Simulation summary

Crystal; Symmetry; Case; Method; Remark; Result; experimental value
VO2(R); -; -1.5% uniaxial strain along [001]; PET-OMat-S (machine-learned potential); doubtful: it relaxed to a cell whose proportions differ from the given one's by over 8%; mean atomic volume 10.3 Å3/atom; unstrained VO2 (P42/mnm): volume 9.77 Å³/atom (diffraction)
K2S; Pnma; -; GGA-PBEsol; -; calculated minimum direct energy gap 2.346 eV; -
Ta4NbC5; R-3m; -1.5% biaxial strain in the (0001) plane; PET-MAD-S 1.6 (machine-learned potential); -; mean atomic volume 11.0 Å3/atom; -
GaAl2N3; P3m1; +1% uniaxial strain along [0001]; PBE+D3; -; CBM effective mass 0.25 m₀; -
LiCu3; I4/mmm; -0.5% biaxial strain in the (110) plane; PET-MAD-S 1.6 (machine-learned potential); -; "total energy per atom referenced to zero strain 0.350 meV atom⁻¹; average of the two in-plane principal stresses (tension taken as positive) -0.955 GPa"; -
Pt6GaSb; P4/mmm; -; GGA-PBE; -; density of states within about 0.2 eV of the Fermi energy 0.418 states/eV per atom; -
Sr2TiRuO6; P4/mmm; -; LDA (VWN); -; density of states within about 0.2 eV of the Fermi energy 0.379 states/eV per atom; -
fcc Mo; -; -; MACE-MPA-0 (machine-learned potential); -; E − E_bcc 421.0 meV atom⁻¹; -
Sr2ZrRuO6; I4/m; -2.4% biaxial strain in the (100) plane; GGA-PBEsol; -; "density of states within about 0.2 eV of the Fermi energy 0.265 states/eV per atom; spin polarization P close to the Fermi level -91.95 %; largest local magnetic moment (spin contribution) 1.398 μ_B"; -
HfSn2GeO8; Cmm2; -; GGA-PBE; -; harmonic mean of the directional hole effective masses 1.649 m₀; -
Pu2C3-type La2C3; -; -1.5% uniaxial strain along [111]; MACE-MPA-0 (machine-learned potential); -; "total energy per atom referenced to zero strain 1.252 meV atom⁻¹; σ_uniaxial (tensile > 0) -1.573 GPa"; -
Sr2NbPbO6; P4/mmm; -; GGA-PBE; -; ΔEf -2.24 eV atom⁻¹; -
Hf3TiO8; P4/mmm; -; MACE-MPA-0 (machine-learned potential); -; ΔEf -3.46 eV atom⁻¹; -
GaAl4As5; Imm2; -0.5% uniaxial strain along [001]; HSE06@PBE; -; calculated minimum direct energy gap 2.102 eV; -
RuPd2Pt3Si3; Amm2; -; r²SCAN; -; ΔEf -0.64 eV atom⁻¹; -
WMoO6; P4cc; -; GGA-PBEsol; -; ΔEf -2.11 eV atom⁻¹; -
TiSe2; -; sheet; RPBE; -; work function Φ 5.27 eV; -
LaYAl2O6; Fm-3m; -; GGA-PBE; -; harmonic mean of the directional hole effective masses 0.800 m₀; -
Ge5SiN8; Pm; -; HSE06@PBE; -; calculated E_gap 3.57 eV; -
W3VS7Se; P3m1; +2% biaxial strain in the (0001) plane; GGA-PBE; -; "density of states within about 0.4 eV of the Fermi energy 0.160 states/eV per atom; spin polarization P close to the Fermi level -31.58 %; largest local magnetic moment (spin contribution) 0.989 μ_B"; -
Pb8SeTe7; C2/m; +0.8% uniaxial strain along [010]; GGA-PBE; -; "total energy per atom referenced to zero strain 0.307 meV atom⁻¹; σ_uniaxial (tensile > 0) 0.363 GPa"; -
RuIrGe; P63/mmc; -; PET-MAD-S 1.6 (machine-learned potential); -; mean atomic volume 14.1 Å3/atom; -
ZrS2; -; sheet, +2.4% uniaxial strain in its plane, at right angles to a shortest lattice vector; MACE-MPA-0 (machine-learned potential); without LO-TO splitting; top zone-centre optical mode 306 cm⁻¹; -
HP3-SiS2; -; -4.5% uniaxial strain along [100]; SevenNet-l3i5 (machine-learned potential); -; lowest optical phonon frequency at Γ (imaginary shown as negative) 100.6 cm⁻¹; -
gamma-MgH2; -; started as Pbcn; GGA-PBEsol; -; calculated minimum direct energy gap 3.517 eV; -
LaPt2Si2; P4/nmm; +2.4% shear strain between [001] and [110]; GGA-PBE; -; "mean NN distance 2.626 Å; distance from platinum to the closest atom in its first coordination shell 2.464 Å; maximum first-shell bond length around platinum 2.527 Å"; -
VNbCN; P4/mmm; -; GGA-PBE; -; "density of states within about 0.2 eV of the Fermi energy 0.580 states/eV per atom; average Fermi velocity 5.080 10⁵ m/s"; -
GeHfO4; P63mc; P3m1 order with 100% unlike pairs; r²SCAN+rVV10; -; energy relative to the ordered P-6m2 structure -17.18 meV atom⁻¹; -
MgSiN2; P-6m2; -; r²SCAN; -; "density 2.561 g/cm^3; mean NN distance 1.854 Å; unit cell dimension a 3.211 Å; c lattice constant 5.841 Å; mean distance d_avg of the 3 nearest atoms from the Mg site 1.854 Å"; MgSiN2 (Pna21): density 3.12 g/cm³ (X-ray density, X-ray powder diffraction)
NbWS4; P-6m2; +1% biaxial strain in the (0001) plane; GFN1-xTB (tight binding); -; lowest optical phonon frequency at Γ (imaginary shown as negative) 14.12 cm⁻¹; -
Nb2W2Mo; C2/m; -3% biaxial strain in the (001) plane; GGA-PBEsol; -; "density of states within about 0.2 eV of the Fermi energy 0.486 states/eV per atom; total energy per atom referenced to zero strain 31.91 meV atom⁻¹; average of the two in-plane principal stresses (tension taken as positive) -10.95 GPa"; -
SnZnSe2; I4/mcm; -; LDA; -; ΔEf -0.02 eV atom⁻¹; -